DFT results

With DFT (PBE), we obtain for Hf4Zr3Sn (Pmm2) (-1.5% uniaxial strain along [010]) a density of states within about 0.2 eV of the Fermi energy of 0.871 states/eV per atom, an E(ε) − E(0) of 2.257 meV atom⁻¹ and a tension-positive uniaxial stress of -2.254 GPa. With LAK, we obtain for B2 RuZr (No. 221) a density of states within about 0.2 eV of the Fermi energy of 0.226 states/eV per atom and a Fermi-surface average of v<sub>F</sub> of 6.815 10⁵ m/s. With SCAN, we obtain for rock-salt CdTe (No. 225) a density of states within about 0.2 eV of the Fermi energy of 0.376 states/eV per atom and a Fermi-surface average of v<sub>F</sub> of 5.469 10⁵ m/s. With DFT (PBEsol), we obtain for tetragonal Hf<sub>2</sub>Ge (No. 140) a density of states within about 0.2 eV of the Fermi energy of 0.399 states/eV per atom. With PBE+D3(BJ), we obtain for trigonal VHfS<sub>2</sub>Se<sub>2</sub> (No. 164) a density of states within about 0.2 eV of the Fermi energy of 0.378 states/eV per atom, a DOS spin polarization near E<sub>F</sub> of 68.41 % and a maximum site-projected spin moment of 1.199 μB. Calculations on cubic Ni<sub>3</sub>Ga (No. 221) with revPBE yield a density of states within about 0.2 eV of the Fermi energy of 0.950 states/eV per atom, a Fermi-surface average of v<sub>F</sub> of 2.328 10⁵ m/s, a DOS spin polarization near E<sub>F</sub> of -34.44 % and a maximum site-projected spin moment of 0.231 μB. With DFT (PBEsol), we obtain for a sheet of NbTeSe a density of states within about 0.2 eV of the Fermi energy of 1.022 states/eV per atom. With DFT-LDA, we obtain for tetragonal Si<sub>2</sub>CGe (No. 115) (+1% biaxial strain in the (001) plane) a density of states within about 0.2 eV of the Fermi energy of 0.176 states/eV per atom, an E(ε) − E(0) of 1.969 meV atom⁻¹ and an average in-plane stress (tensile positive) of 1.943 GPa. With DFT-LDA, we obtain for rhombohedral Mn<sub>3</sub>InO<sub>6</sub> (No. 146) (remark: not the ground state) a density of states within about 0.2 eV of the Fermi energy of 0.313 states/eV per atom, a DOS spin polarization near E<sub>F</sub> of 99.69 % and a maximum site-projected spin moment of 4.073 μB. In experiments on YS (Fm-3m), the shear modulus is 48.88 GPa (NaCl type, polycrystal), the Young's modulus is 125.5 GPa (single crystal, isotropic average of ultrasonic single-crystal elastic constants), the C11 is 250 GPa and the C12 is 20 GPa. With DFT (PBE), we obtain for rock-salt YS (No. 225) a density of states within about 0.2 eV of the Fermi energy of 0.459 states/eV per atom, a Fermi-surface average of v<sub>F</sub> of 8.642 10⁵ m/s, a Hill-averaged shear modulus G<sub>H</sub> of 45.32 GPa, a Young's modulus (Voigt–Reuss–Hill average) of 117.3 GPa, a single-crystal elastic constant C11 of 234.4 GPa and a single-crystal elastic constant C12 of 25.56 GPa. With DFT (PBEsol), we obtain for MoSiC2 (P3m1) (-0.75% biaxial strain in the (0001) plane) a density of states within about 0.2 eV of the Fermi energy of 0.426 states/eV per atom. With LAK, we obtain for hexagonal WP (No. 187) (at 2.5 GPa) a density of states within about 0.2 eV of the Fermi energy of 0.357 states/eV per atom and a Fermi-surface average of v<sub>F</sub> of 7.077 10⁵ m/s. Calculations on CaCu5-type SrCu<sub>5</sub> with DFT (PBE) yield a density of states within about 0.2 eV of the Fermi energy of 0.474 states/eV per atom. With DFT-LDA, we obtain for tetragonal HfWSe<sub>5</sub> (No. 107) a density of states within about 0.2 eV of the Fermi energy of 0.588 states/eV per atom. With DFT-LDA, we obtain for orthorhombic AgO<sub>2</sub> (No. 63) (on the lattice of CuO2) a density of states within about 0.2 eV of the Fermi energy of 0.556 states/eV per atom. With r²SCAN+rVV10, we obtain for trigonal PbSi<sub>3</sub>C<sub>3</sub>Sn (No. 156) (on the lattice of GeSi3C3Sn) a density of states within about 0.2 eV of the Fermi energy of 0.371 states/eV per atom. Calculations on an atomically thin sheet of MoReS<sub>4</sub> with PW91+SOC yield a density of states within about 0.2 eV of the Fermi energy of 0.546 states/eV per atom. With optB86b-vdW, we obtain for cubic Ru<sub>3</sub>SnC (No. 221) a density of states within about 0.2 eV of the Fermi energy of 0.326 states/eV per atom. With SCAN, we obtain for SnNbMoSe6 (P3m1) a density of states within about 0.2 eV of the Fermi energy of 0.395 states/eV per atom. Calculations on OsAgS3 (R3c) with revPBE yield a density of states within about 0.2 eV of the Fermi energy of 0.689 states/eV per atom. Calculations on full-Heusler MnCo<sub>2</sub>Sb with WC (remark: doubtful) yield a density of states within about 0.2 eV of the Fermi energy of 0.552 states/eV per atom and a DOS spin polarization near E<sub>F</sub> of -16.97 %. Calculations on Hg3PAs (P-6m2) with optB88-vdW yield a density of states within about 0.2 eV of the Fermi energy of 0.335 states/eV per atom. With DFT (PBE), we obtain for monoclinic CSi<sub>2</sub> (No. 12) a density of states within about 0.2 eV of the Fermi energy of 0.194 states/eV per atom. With rVV10, we obtain for monoclinic SiSI<sub>2</sub> (No. 12) (+1.5% uniaxial strain along [010]) a density of states within about 0.2 eV of the Fermi energy of 0.473 states/eV per atom, an E(ε) − E(0) of 1.300 meV atom⁻¹ and a tension-positive uniaxial stress of 0.756 GPa.